DFT results

Calculations on cubic perovskite CsHgF3 (No. 221) with DFT (PBEsol) yield an incompressibility of 57 GPa.
With DFT (PBE), we obtain for TlHF2 (No. 123) (on the lattice of InHF2) a near-Fermi-level density of states (DOS, window half-width ≈ 0.2 eV) of 0.073 states/eV per atom.
With rigid-ion Morse (force field), we obtain for magnesium metasilicate (MgSiO3) (No. 44) (started as Imm2) (remark: without LO-TO splitting) a top zone-centre optical mode of 954 cm^-1. In experiments on MgSiO3 (R-3), the highest zone-centre phonon is 802 cm⁻¹ (powder, 293 K, Raman spectroscopy).
With DFT (r2SCAN), we obtain for La4TlNiO8 (Cmmm) a magnetization M of 0.09 μB/atom.
With WC, we obtain for ZrWO5 (Pmm2) (at 20 GPa) a calculated lowest direct band-gap energy E_dir of 0.596 eV.
Calculations on hafnium zirconium titanium nitride (HfZrTi4N6) (No. 12) (+1.6% uniaxial strain along [001]) with SevenNet-0 (machine-learned potential) yield a volume of 10.4 A^3/atom.
Calculations on lanthanum scandium aluminum oxide (La2ScAlO6) (No. 87) with DFT (PBE) (remark: doubtful: it includes the strain energy of another functional's geometry) yield a formation energy from the elements of -3.46 eV per atom.
Calculations on intermetallic LiMg2 (No. 189) with DFT (PBEsol) yield a crystal density of 1.443 g cm⁻³, an avg. NN distance r_NN of 3.084 Å, a cell length a of 5.434 Å, a unit cell dimension c of 5.001 Å and a minimum nearest-neighbour distance for Mg of 3.080 Å.
With WC, we obtain for α-Sn (Fd-3m) a volume of 35.5 A^3/atom. Measurements on it find a volume of 34.19 Å³/atom (diffraction).
Calculations on AgO4I (No. 121) with PBE+D3(BJ) yield a lowest Γ-point phonon frequency excluding acoustic modes (imaginary reported as negative) of 74.12 cm^-1.
Calculations on WMoN2 (P-6m2) (-1% biaxial strain in the (0001) plane) with DFT (PBE) yield a volume of 10.2 A^3/atom.
Calculations on ordered Mg0.5Zn0.5WO4 (No. 3) (+2% biaxial strain in the (001) plane) with DFT (PBE) yield a lowest Γ-point phonon frequency excluding acoustic modes (imaginary reported as negative) of 76.68 cm^-1, a direction-averaged optical dielectric constant of 4.711 and a long-wavelength refractive index n_∞ averaged over polarisation directions of 2.170.